| Crystal | Symmetry | Case | Method | Remark | EA [eV] | measured |
|---|---|---|---|---|---|---|
| α-MoO₃ | - | two-dimensional (2D) nanosheet, 1-layer | r²SCAN+rVV10 | - | 6.89 | MoO3 (Pnma): electron affinity 6.4 eV |
| BiSeCl(001) surface | Pnma | thickness t = 11.7 Å | LDA | - | 4.74 | - |
| KSrCO3F | P-6m2 | (11-20) surface, 7.8 Å film | r2SCAN | - | 1.46 | - |
| W2Se3Te | C2/m | sheet, 2 layers | PBE | - | 3.43 | - |
| ScAlN2 | C2/m | (010) surface, 7.6 Å film | HSE03 | - | 2.70 | - |
| InP | - | (110) film, about 13 Å thick, with Sb for the outermost P | PBE | - | 3.90 | - |
| Ga₂SSe | - | two-dimensional (2D) nanosheet | PBEsol | doubtful | 3.87 | - |
| NbSeSBr₂ | C2/m | two-dimensional (2D) nanosheet, 2L | revPBE | - | 4.22 | - |
| AlAs (aluminum arsenide) | - | (110)-oriented surface, thickness t = 22.3 Å | PBE+D3(BJ) | - | 4.38 | AlAs (zincblende, F-43m): electron affinity 3.5 eV (298 K) |
| tetradymite-type Sb2SeTe2 | R-3m | sheet, 2 layers | r²SCAN+D3(BJ) | - | 4.25 | - |
| Al₄PAs₂Sb(112̄0) surface | R3m | thickness t = 10.2 Å | revTPSS | - | 4.56 | - |
| HfZr2S6 | P-3m1 | (11-20) surface, 4.7 Å film | PBE | - | 4.81 | - |
| PtS | P42/mmc | (101) surface, 9.0 Å film | r2SCAN | - | 5.07 | - |
| Sr₄As₂O(100) surface | I4/mmm | thickness t = 9.6 Å | HSE06@PBE | - | 1.95 | - |
| HgSnCO | R3m | (11-20) surface, 10.9 Å film | r2SCAN | - | 4.94 | - |
| LiBeAs | P4/nmm | (100) surface, 5.6 Å film | HSE06@PBE | - | 3.49 | - |
| bct C | I4/mmm | (101) surface, 6.5 Å film, hydrogen-capped | PBE | - | 0.96 | - |
| MoSSe | P3̄m1 | two-dimensional (2D) nanosheet, 1-layer | HSE06@PBE | doubtful | 3.16 | - |
| Ge₂SSe | Pmc2₁ | two-dimensional (2D) nanosheet, 2L | rev-vdW-DF2 | doubtful | 3.63 | - |
| Pb₂TiSnO₆ (lead titanium tin oxide) | Amm2 | (010)-oriented surface, thickness t = 4.0 Å | PBE | - | 3.66 | - |
| GaP (gallium phosphide) | - | (110)-oriented surface, thickness t = 5.8 Å | PBE+SOC | - | 5.01 | electron affinity 3.74 eV ((110) face, photoemission ionisation energy less the band gap) |
| Sc₄InN₅ (scandium indium nitride) | I4/m | (001)-oriented surface, thickness t = 6.8 Å | rev-vdW-DF2 | - | 2.96 | - |
| Pb3SSe2 | Immm | (010) surface, 9.1 Å film | r2SCAN | - | 3.49 | - |
| Na2Te | Fm-3m | (111) surface, 4.1 Å film | revPBE | - | 1.64 | - |